Calculated properties

crystal  symmetry  case  theory  remark  result  measured
double perovskite La$_{2}$MgGeO$_{6}$  -  hafnium atom occupying a magnesium lattice site (Hf$_{\mathrm{Mg}}$), 1 in 4  DFT (PBEsol)  doubtful: the moment doesn't fit the electron count, so bands are partly filled on this k-mesh  total spin moment per cell 1.698 μ_B; maximum local spin moment 0.301 μ_B  -
Ba4TeI4  C2/m  (010) surface, 4.9 Å film  DFT (PBEsol)  -  surface energy γ 0.32 J/m²  -
tetragonal ordered Ba$_{0.5}$Sr$_{0.25}$Ca$_{0.25}$O  P4/mmm, #123  -  DFT (LDA)  -  Debye temperature Θ$_{D}$ from the average sound velocity 397.8 K  -
HAlTeO5  C2/c  -  DFT (PBEsol)  -  atomic volume 11.6 Å^3/atom  -
tetragonal intermetallic TiNb$_{2}$Ru$_{3}$(110) surface  P4/mmm, #123  6.4 Å film  PET-MAD-S 1.6 (machine-learned potential)  -  surface energy γ 2.39 J/m²  -
orthorhombic scandium nickel silicide ScNiSi$_{3}$(100) surface  Cmmm, #65  3.8 Å film  BEEF-vdW  -  near-Fermi-level density of states (DOS, window half-width ≈ 0.2 eV) 0.606 states/eV per atom  -
monoclinic barium molybdenum tungsten selenide BaMoW$_{2}$Se$_{3}$  P2$_{1}$/m, #11  -  optPBE-vdW  -  formation enthalpy -0.70 eV per atom  -
tetragonal intermetallic TiMnAl$_{2}$  P4/mmm, #123  neutral titanium vacancy defect (v$_{\mathrm{Ti}}$), 32-atom cell, from the pure elements  DFT (PBEsol)  -  E$_{f}$ 2.03 eV  -
cubic intermetallic Hf$_{2}$RuRh  Fm$\bar{3}$m, #225  silver atom occupying a rhodium lattice site (Ag$_{\mathrm{Rh}}$), 1 in 8  SevenNet-l3i5 (machine-learned potential)  -  substitutional energy 2.40 eV  -
rhombohedral intermetallic K$_{4}$CdBi$_{2}$(11$\bar{2}$0) surface  R$\bar{3}$m, #166  6.1 Å film  DFT (LDA)  -  E$_{vac}$ − E$_{VBM}$ 2.85 eV  -
SnBr2  P63/m  -  hybrid DFT (HSE06)  -  computed largest gap near E$_{F}$ 3.189 eV; computed occupied-unoccupied gap 3.189 eV  SnBr2 (Pnma): band gap 3.4 eV
hexagonal cobalt germanide Co$_{5}$Ge$_{3}$  P6$_{3}$/mcm, #193  aluminum atom occupying a germanium lattice site (Al$_{\mathrm{Ge}}$), 1 in 12  DFT (r2SCAN)  -  near-Fermi-level density of states (DOS, window half-width ≈ 0.4 eV) 0.491 states/eV per atom; spin polarization near the Fermi level -36.78 %; total spin moment per cell 23.87 μ_B; maximum local spin moment 1.544 μ_B  -
MgIn2SiO6  I4/m  -  MACE-MPA-0 (machine-learned potential)  -  largest normal-mode wavenumber at the simulation cell's Brillouin-zone center 873.3 1/cm  -
TiSnS3Se  -  sheet  hybrid DFT (HSE06)  -  computed largest gap near E$_{F}$ 0.463 eV; computed occupied-unoccupied gap 0.463 eV  -
perovskite YGaO3  Pnma  Sc substituting for Y, 1 in 8  DFT (PBEsol)  -  computed largest gap near E$_{F}$ 3.979 eV; computed occupied-unoccupied gap 3.979 eV  -
monoclinic intermetallic MgCu$_{9}$In$_{2}$  C2/m, #12  neutral copper vacancy defect (v$_{\mathrm{Cu}}$) (site 2 of 3), 36-atom cell, from the pure elements  DFT (r2SCAN)  -  E$_{f}$ 0.98 eV  -
rhombohedral palladium telluride Pd$_{2}$Te$_{3}$(11$\bar{2}$0) surface  R$\bar{3}$, #148  10.6 Å film  BEEF-vdW  -  near-Fermi-level density of states (DOS, window half-width ≈ 0.2 eV) 0.503 states/eV per atom  -
trigonal intermetallic Co$_{2}$Ga$_{2}$Sn(0001) surface  P$\bar{3}$m1, #164  9.7 Å film  mBEEF  -  E$_{vac}$ − E$_{F}$ 4.83 eV  -
rhombohedral ZnCN$_{2}$ (zinc carbodiimide)  R$\bar{3}$m, #166  neutral zinc vacancy defect (v$_{\mathrm{Zn}}$), 32-atom cell  DFT (PBEsol)  doubtful  computed largest gap near E$_{F}$ 2.058 eV; computed occupied-unoccupied gap 0.000 eV  undoped ZnCN2 (I-42d): band gap 4.32 eV (indirect gap)
rhombohedral intermetallic BaPtAl$_{2}$(11$\bar{2}$0) surface  R3m, #160  8.7 Å film  DFT (r2SCAN)  -  surface energy γ 0.86 J/m²  -
hexagonal Sb2Te  P-3m1  Br substituting for Te (3-fold site), 1 in 12  DFT (LDA)  -  near-Fermi-level density of states (DOS, window half-width ≈ 0.4 eV) 0.325 states/eV per atom  -
Ta5C2N3  Cm  -  DFT (r2SCAN)  -  a 7.714 angstrom; b lattice parameter 2.982 angstrom; lattice parameter c 10.04 angstrom  -
rhombohedral palladium gold tin antimonide Pd$_{3}$AuSn$_{2}$Sb$_{6}$  R$\bar{3}$, #148  neutral interstitial palladium (Pd$_{\mathrm{i}}$), 24-atom cell, from the pure elements  LAK  doubtful: it includes the strain energy of another functional's geometry  E$_{f}$ 0.91 eV  -
Sc4ZrCu  P4/mmm  -  WC  -  near-Fermi-level density of states (DOS, window half-width ≈ 0.4 eV) 1.384 states/eV per atom  -
orthorhombic intermetallic Ti$_{11}$PdIr$_{4}$  Immm, #71  close pair  DFT (r2SCAN)  -  shortest Pd···Pd pair distance d$_{min}$ 2.635 angstrom  -
hexagonal intermetallic Au$_{2}$Cu(10$\bar{1}$0) surface  P$\bar{6}$2m, #189  19.5 Å film  DFT (r2SCAN)  -  near-Fermi-level density of states (DOS, window half-width ≈ 0.2 eV) 0.282 states/eV per atom  -
tetragonal intermetallic WCo$_{3}$Ni$_{4}$  I4/mmm, #139  neutral tungsten vacancy defect (v$_{\mathrm{W}}$), 32-atom cell  DFT (r2SCAN)  -  near-Fermi-level density of states (DOS, window half-width ≈ 0.4 eV) 0.829 states/eV per atom; spin polarization near the Fermi level -46.74 %; total spin moment per cell 28.35 μ_B; maximum local spin moment 2.086 μ_B  -
tetragonal intermetallic Mg$_{2}$Y$_{3}$Sc  P4/mmm, #123  -  hybrid DFT (HSE06)  doubtful: it includes the strain energy of another functional's geometry  formation enthalpy -0.08 eV per atom  -
hexagonal intermetallic AuZn$_{5}$(10$\bar{1}$0) surface  P$\bar{6}$2m, #189  4.1 Å film  vdW-DF-C09  -  E$_{vac}$ − E$_{F}$ 3.20 eV  -
cubic intermetallic Y$_{2}$PdGa(110) surface  Fm$\bar{3}$m, #225  9.9 Å film  DFT (r2SCAN)  -  nearest-neighbor distance averaged over all atoms 2.854 angstrom; slab thickness between the outermost nuclei 7.714 angstrom; minimum nearest-neighbour distance 2.799 angstrom  -
trigonal NbTi$_{5}$CN$_{5}$  P3m1, #156  neutral nitrogen vacancy defect (v$_{\mathrm{N}}$) (site 5 of 5), 48-atom cell  revTPSS  doubtful: the k-mesh, or the interpolation on it, may be too coarse  near-Fermi-level density of states (DOS, window half-width ≈ 0.4 eV) 0.392 states/eV per atom  -
Mg2Zn4S5Se  Cm  neutral S vacancy (site 3 of 5), 36-atom cell, from the pure elements  SevenNet-0 (machine-learned potential)  -  E$_{f}$ 4.12 eV  -